First-principles data

Mg2Pb3S5 in R-3m by r²SCAN -> atomic volume 23 Å3/atom
NbOCl2Br in C2/m by PET-OMAD-S+D3(BJ) (machine-learned potential) (remark: without LO-TO splitting) -> highest optical phonon frequency at Γ 406 1/cm
PdNbZr2 in P4/mmm by GGA-PBEsol -> bulk modulus K 141 GPa
LaMn2Ga2 in I4/mmm by DFT-LDA (remark: not the ground state) -> enthalpy of formation -0.1 eV per atom
SnCuPTe in R3m by PET-MAD-S 1.6 (machine-learned potential) (remark: without LO-TO splitting) -> highest optical phonon frequency at Γ 336 1/cm
IrAlS in Pmn21 by MS2 -> orientationally averaged effective hole mass (harmonic average) 0.441 m_0
Cs2ZnSnTe4 in I-42m by r²SCAN -> lowest zone-centre optic mode frequency (negative when imaginary) 39.66 1/cm
Ca5B3O9F in Cm, +0.75% uniaxial strain along [010] by r²SCAN -> theoretical energy band gap 4.9 eV
Mg4Sb2O in I4/mmm by r²SCAN -> atomic volume 19 Å3/atom
Ga2In2S3Te in Cm by rVV10 -> atomic volume 27 Å3/atom
AuNa4HCl2 in P2/m by GGA-PBEsol -> atomic volume 22 Å3/atom
AgAsN2 in I-42d by GGA-PBEsol -> C44 51.68 GPa, max. Γ phonon freq. (computed cell) 812.4 1/cm, Poisson's ratio (Hill) 0.361, polycrystalline longitudinal sound velocity 5.467 km s⁻¹, isotropic aggregate VS 2.548 km s⁻¹, θD from elastic constants 366.6 K
WPdCo in Cmcm by PET-OMat-S (machine-learned potential) (remark: without LO-TO splitting) -> highest optical phonon frequency at Γ 281 1/cm
Mn2FeRu in Pmm2, at 4 GPa by GGA-PBEsol -> theoretical energy band gap 0.0 eV
Sn6CSi3 in R3m by HSE (remark: doubtful: this method may have relaxed the cell to another structure than the given one) -> D(E) averaged from about 0.2 eV below to about 0.2 eV above EF 0.218 states/eV per atom
RbLi5Bi2 in P3m1 by GGA-PBEsol -> theoretical energy band gap 0.0 eV
Sr2HgO2Cl2 in C2/m by GGA-PBEsol -> atomic volume 22 Å3/atom
ZrCdAg2S4 in I-42m by PET-MAD-S 1.6+D3(BJ) (machine-learned potential) -> enthalpy of formation -0.9 eV per atom
Ti2Mo2N3 in C2/m by rSCAN (remark: doubtful: it includes the strain energy of another functional's geometry) -> enthalpy of formation -1.2 eV per atom
ZrAuAg2 in Pmm2 by GGA-PBEsol -> bulk modulus K 128 GPa
PdInAu in R-3m by DFT-LDA -> theoretical energy band gap 0.0 eV
Pt4ZnNb3 in I4/mmm by PET-OMat-S (machine-learned potential) -> atomic volume 16 Å3/atom
Al3GaN4 in P3m1, +2.4% uniaxial strain along [0001] by HSE -> theoretical energy band gap 4.5 eV [measured: Al0.75Ga0.25N (alloy, wurtzite, P63mc): band gap = 5.25 eV (film, 300 K, deep-UV photoluminescence)]
CaSr2BaS4 in P2/m by AM05 -> orientationally averaged effective hole mass (harmonic average) 0.521 m_0
Sn2ReTiS8 in C2/m by PET-MAD-S 1.6 (machine-learned potential) -> bulk modulus K 44 GPa
AgY2Cd in Fm-3m by N12 -> atomic volume 24 Å3/atom
Sn2Li2KCsS4 in Cm by r²SCAN -> lowest zone-centre optic mode frequency (negative when imaginary) 24.23 1/cm
YLaIn4 in F-43m by HSE03 -> lowest zone-centre optic mode frequency (negative when imaginary) 35.61 1/cm
AlLiRb2Cl6 in Fm-3m by MACE-MPA-0 (machine-learned potential) -> atomic volume 25 Å3/atom
ScInCu2O4 in C2/m by r²SCAN (remark: without LO-TO splitting) -> highest optical phonon frequency at Γ 685 1/cm
ScSeF in P4/nmm by SCAN0 -> theoretical smallest valence-to-conduction band gap at the same k-point 2.347 eV
GaPdHf in P-6m2 by r²SCAN -> enthalpy of formation -0.7 eV per atom